Computed values

1. VCr$_{4}$MnS$_{8}$ in P2/m: r2SCAN volume per atom 17.1 Å³ per atom
2. CrFe$_{3}$O$_{6}$ in R$\bar{3}$: r2SCAN E$_{f}$ -1.87 eV atom⁻¹
3. CuPt$_{2}$Lu in Fm$\bar{3}$m: r2SCAN net magnetic moment μ 0.00 Bohr magnetons per atom
4. SiB5C in C2/m: PBE calculated E$_{g}$ (direct) 2.65 eV
5. AgClF in Pmmn: r²SCAN+rVV10 net magnetic moment μ 0.00 Bohr magnetons per atom
6. NaRbTe in P4/nmm: r²SCAN+rVV10 volume per atom 36.6 Å³ per atom
7. Hg7Ga11Ge7P25 in P1, gap: HSE06, wavelength: 827, thickness: 500: r²SCAN with independent particles and HSE06's gap, where absorption reaches 1 per μm optical absorption edge taken at α = 1 μm⁻¹ 1.63 eV
8. CaPtC$_{4}$N$_{4}$ in P4/mmm: r2SCAN net magnetic moment μ 0.00 Bohr magnetons per atom
9. SnNiF$_{4}$ in Fdd2: r²SCAN+U mass density 5.02 g/cm³, decomposition energy (negative if stable) 138 meV atom⁻¹
10. chromium(II,III) fluoride (Cr$_{2}$F$_{5}$) in P$\bar{1}$: r²SCAN+U site magnetic moment (max.) 2.91 μB, net magnetization 0.00 T, ferromagnetic stabilization energy relative to the lowest competing magnetic order -74 meV per magnetic atom; vs experiment: Cr2F5 (C2/c): ordered moment 3.59 μB (for Cr, the larger of two sites', assigned to Cr²⁺, at 2 K, by neutron diffraction, on a powder)
11. Ta$_{2}$SrCs$_{2}$O$_{7}$ in Cmmm: r²SCAN+rVV10 mass density 6.85 g/cm³, crystal binding energy relative to isolated atoms 6.35 eV atom⁻¹
12. IrGdSi$_{3}$ in I4mm: r2SCAN rigidity modulus 69 GPa, Young's modulus 176 GPa
13. delta-Al$_{3}$Ni$_{2}$: r2SCAN net magnetic moment μ 0.00 Bohr magnetons per atom
14. SrB$_{8}$O$_{7}$N$_{4}$ in P1: r2SCAN volume per atom 10.6 Å³ per atom
15. Sn$_{2}$Ni$_{2}$CrNb in P6$_{3}$/mmc: r2SCAN E$_{f}$ -0.12 eV atom⁻¹
16. V$_{3}$Na$_{5}$O$_{8}$ in P1: r²SCAN+rVV10 net magnetic moment μ 0.25 Bohr magnetons per atom
17. zirconium silicon telluride (ZrSiTe) in P4/nmm: r2SCAN net magnetic moment μ 0.00 Bohr magnetons per atom
18. SnBeF$_{4}$ in P2$_{1}$/m: r²SCAN+rVV10 E$_{f}$ -2.98 eV atom⁻¹
19. GaSi$_{2}$Se in P$\bar{3}$m1: r²SCAN+rVV10 E$_{f}$ -0.33 eV atom⁻¹
20. CrGdF$_{6}$ in Fm$\bar{3}$m: PBE net magnetic moment μ 0.50 Bohr magnetons per atom
21. ZnLa$_{2}$Rb$_{2}$S$_{5}$ in P3m1: HSE06 calculated E$_{g}$ (direct) 3.19 eV
22. AlReWSi$_{3}$ in P4mm: r2SCAN K$_{0}$ 229 GPa
23. CrRh3 in P63/mmc: r2SCAN calculated bandgap energy 0.00 eV
24. ordered Cs$_{0.5}$Li$_{0.5}$Ge in Fd$\bar{3}$m: HSE06 calculated E$_{g}$ (direct) 0.97 eV